Computed values

compound & symmetry & case & functional & Néel point calculated by the linear-response method [K] & measured \\
\hline
LaFeN$_2$ & I$\bar{4}$2d, tetragonal & - & r²SCAN linear response, Monte Carlo & 975 & - \\
Ba$_3$Tc$_2$O$_7$ & I4/mmm, tetragonal & - & r²SCAN linear response, Monte Carlo & 567 & - \\
Ni$_2$PdSe$_3$ & P6$_3$/mcm, hexagonal & - & r²SCAN linear response, Monte Carlo & 402 & - \\
KFeSe$_2$ & C2/c, monoclinic & transition: Néel & r²SCAN linear response, Monte Carlo & 337 & Néel temperature = 310 K \\
BaCoON & P3$_1$, trigonal & - & r²SCAN linear response, Monte Carlo & 957 & - \\
Cs2CoPdF6 & P4/mmm & transition: Néel & r²SCAN linear response, Monte Carlo & 470 & - \\
Rb$_2$NiF$_4$ & I4/mmm, tetragonal & transition: Néel & PBE+U linear response, Monte Carlo & 73 & Néel temperature = 91 K \\
NaVAs & P4/nmm, tetragonal & - & r²SCAN linear response, Monte Carlo & 180 & - \\
CaVHO2 & I4/mcm & - & r²SCAN linear response, Monte Carlo & 474 & - \\
Li$_2$ReO$_3$ & C2/m, monoclinic & - & r²SCAN linear response, Monte Carlo & 488 & - \\
KMnCrTe2 & P42/mmc & transition: Néel & r²SCAN linear response, Monte Carlo & 504 & - \\
KAg(CO$_3$)F & Ima2, orthorhombic & - & r²SCAN linear response, Monte Carlo & 89 & - \\
Ni$_3$MnO$_4$ & Pm$\bar{3}$m, cubic & - & r²SCAN linear response, Monte Carlo & 350 & - \\
Sr$_3$Fe$_2$O$_5$ & Cmmm, orthorhombic & - & r²SCAN linear response, Monte Carlo & 246 & - \\
SrLaFeO$_4$ & I4mm, tetragonal & - & r²SCAN linear response, Monte Carlo & 377 & SrLaFeO4 (K2NiF4 type, I4/mmm): Néel temperature = 380 K \\
rubidium cobalt fluoride & Pm$\bar{3}$m, cubic & transition: Néel & PBE+U linear response, Monte Carlo & 113 & Néel temperature = 98 K \\